Calculations on Ta$_{2}$O$_{5}$ (Pmm2, #25) (shear strain of +0.75% between the [001] and [100] directions) with optB88-vdW yield a reciprocal of the direction-averaged inverse hole effective mass of 1.806 m_0, a strain-induced change in total energy of 0.150 meV per atom and a shear stress τ of 0.508 GPa.

With HSE06@PBE, we obtain for a sheet of WSSe (+4% uniaxial strain along a shortest lattice vector, other dimensions held) a calculated electronic band gap of 1.78 eV.

With DFT (PBE), we obtain for wurtzite MgTe (P63mc) a calculated min. direct gap of 2.390 eV. Measurements on it find a band gap of 3.49 eV (β, wurtzite, direct).

Calculations on BaSr2Sn3O9 (P4/mmm) (+1.6% biaxial strain in the (001) plane) with DFT (PBEsol) yield a V/N of 13.9 Å³/atom.

With revPBE, we obtain for Hf2Au (I4/mmm) (+1.5% biaxial strain in the (001) plane) a lowest zone-centre optic mode frequency (negative when imaginary) of 82.00 cm^-1.

Calculations on TiHfS$_{4}$ (P$\bar{3}$m1, #164) (+2.4% [0001] uniaxial strain) with optB88-vdW yield an effective mass of electrons of 0.78 m_0.

Calculations on rocksalt TiN ((001)-plane biaxial strain: +2.25%, cell clamped out of plane) with MEAM (force field) yield a strain-induced change in total energy of 21.11 meV per atom and a half-trace of the in-plane stress tensor (compression negative) of 14.70 GPa.

With rSCAN, we obtain for Ag$_{3}$P (Pmm2, #25) a density of electronic states g(E) within roughly 0.2 eV on either side of the Fermi level of 0.268 states/eV per atom.

With rev-vdW-DF2, we obtain for MgSnS$_{2}$ (P4mm, #99) (remark: doubtful: the cell is unstable against strain in DFT) a C$_{11}$ of 11.53 GPa, a C$_{12}$ of 143.2 GPa, a C$_{13}$ of 4.74 GPa, a C$_{33}$ of 24.04 GPa and a C$_{44}$ of 0.94 GPa.

With SCAN, we obtain for thortveitite-type V$_{2}$Mn$_{2}$O$_{7}$ (-2.4% [010] uniaxial strain) a largest single-site spin moment (m$_{max}$) of 4.337 Bohr magnetons. In experiments on unstrained V2Mn2O7 (alpha, triclinic, P-1), the ordered moment is 5.19 μB (single crystal, for Mn, 4 K, single-crystal neutron diffraction refinement).

With rSCAN, we obtain for In$_{2}$CdTe$_{4}$ (Ama2, #40) (remark: doubtful: it includes the strain energy of another functional's geometry) a configurational energy (I$\bar{4}$ ordering taken as zero) of 15.06 meV per atom.

Calculations on PbSnGe$_{2}$Si$_{16}$ (Pm, #6) ((001)-plane biaxial strain: +4.5%, cell clamped out of plane) with HSEsol (remark: doubtful: the step to a band edge, which was taken from another method's bands, may not hold here) yield a calculated electronic band gap of 0.00 eV.